DFT results

* Mn5Ge2P (space group Cmcm): r²SCAN volume 13 Å³ per atom
* dilithium carbonate (Li2CO3) (space group Cc): r²SCAN volume 11 Å³ per atom [measured: Li2CO3 (C2/c): volume 9.74 Å³/atom (diffraction)]
* CsZnGaTe3 (space group C222_1): r²SCAN volume 37 Å³ per atom
* KMn2SbO (space group I4mm): r2SCAN+rVV10 volume 21 Å³ per atom
* GdV(BO3)2 (space group R-3): r²SCAN volume 11 Å³ per atom
* Cs2Cu2ZrS4 (space group P4_2/mcm): r²SCAN volume 26 Å³ per atom
* CuMn2Cl6 (space group C2/m): r2SCAN+U+rVV10 volume 21 Å³ per atom
* AlF3 (space group Im-3): r²SCAN volume 11 Å³ per atom [measured: AlF3 (R-3c): volume 10.92 Å³/atom (diffraction)]
* CsSrTaO4 (space group Cmcm): HSE06 volume 15 Å³ per atom
* Cs3Mn2AuO4 (space group Pmna): r²SCAN volume 30 Å³ per atom
* TlYZrS6 (space group C2/m): r2SCAN+rVV10 volume 23 Å³ per atom
* NaTlSe2 (space group I4/mcm): r2SCAN+rVV10 volume 26 Å³ per atom
* LuAuAl (space group Pnma): r²SCAN volume 20 Å³ per atom
* Na2ZnSiTe4 (space group Pc): HSEsol volume 32 Å³ per atom
* SmFe2SiC (space group Cmcm), no spin: PBE volume 14 Å³ per atom
* CuCoO(PO4) (space group Imma): r2SCAN+U volume 11 Å³ per atom
* La2CdO2Se2 (space group P4_2/nmc): r2SCAN+rVV10 volume 22 Å³ per atom
* CsCuO (space group Cmcm): PBE volume 27 Å³ per atom [measured: volume 25.60 Å³/atom (diffraction)]
* KCuSe (space group P63/mmc): HSE06+D3 volume 23 Å³ per atom [measured: volume 24.06 Å³/atom (diffraction)]
* Hg3Zn2Te5 (space group Imm2): r2SCAN+rVV10 volume 32 Å³ per atom
* AgLaI (space group P-3m1): r2SCAN+rVV10 volume 34 Å³ per atom
* BaAg5 (space group P6/mmm): r²SCAN volume 23 Å³ per atom [measured: volume 22.42 Å³/atom (diffraction)]
* Na2Fe3Cl8 (space group R3m): PBE volume 23 Å³ per atom
* Li2HSCl (space group Pnma): r²SCAN volume 18 Å³ per atom
* Sr2TiReO6 (space group P4/nbm): r²SCAN volume 12 Å³ per atom
* AuTl (space group P6/mmm): r²SCAN volume 26 Å³ per atom
* Ba3Hf2O7 (space group I4/mmm), NSP calculation: HSE06 volume 16 Å³ per atom
* Cs4Pu3O12 (space group I4/mmm): r²SCAN volume 19 Å³ per atom
* RbZnSb (space group P4/nmm): r2SCAN+rVV10 volume 30 Å³ per atom
* Th2AlAs (space group Cmcm): r²SCAN volume 27 Å³ per atom
* UOsPN (space group P4/nmm): r²SCAN volume 16 Å³ per atom
* Li4Fe3O8 (space group P4_332): r2SCAN+U volume 9 Å³ per atom